Simulation summary

Measurements on C22H4F8O2 (P-1) find a = 4.894, b = 5.627, c = 14.684 Å (single crystal, 296 K, single-crystal X-ray diffraction, on the paper's own axes). When C$_{22}$H$_{4}$F$_{8}$O$_{2}$ in P$\bar{1}$ (under 6 GPa) is calculated with r²SCAN+D3(BJ), the a is 4.808 Å, the length of lattice vector b is 4.778 Å, the cell parameter along the c axis is 13.98 Å, the theoretical density is 2.405 g/cm3, the mean nearest-neighbor separation is 1.273 Å and the shortest H–neighbor distance in the first coordination shell is 1.072 Å.
We ran hybrid DFT (HSE06) on NiPtSi$_{2}$ (nickel platinum silicide) in Pmn2$_{1}$ and found that its ΔE$_{f}$ is -0.65 eV/atom.
We ran PBEsol+U on zinc metasilicate in Pnma and found that its average electron effective mass is 0.33 m0.
We ran DFT (PBEsol) on YTiPt$_{6}$ intermetallic in P4/mmm and found that its lowest q = 0 optical phonon frequency ν$_{opt}$ (minus sign if imaginary) is 87.69 cm⁻¹.
We ran DFT (PBEsol) on BaSiV$_{2}$O$_{8}$ in P$\bar{3}$m1 and found that its average volume per atom is 14.1 Å³/atom.
We ran hybrid DFT (HSE06) on CdHg3S4 in P-43m (on the lattice of MgHg3S4) and found that its calculated smallest direct gap is 0.838 eV, its harmonic mean of the directional hole effective masses is 0.197 m0, its VRH shear modulus G is 16.76 GPa, its polycrystalline Young's modulus (Hill) is 46.48 GPa, its elastic stiffness constant C$_{11}$ is 80.05 GPa and its elastic stiffness constant C$_{12}$ is 62.12 GPa.
We ran HISS on PtCo$_{4}$Ni$_{3}$ intermetallic in Pmm2 (under biaxial strain of -1% in the (010) plane) and found that its calculated energy band gap is 0.00 eV.
We ran DFT (r2SCAN) on Au3Ge in Pmmn and found that its ΔE$_{f}$ is 0.12 eV/atom.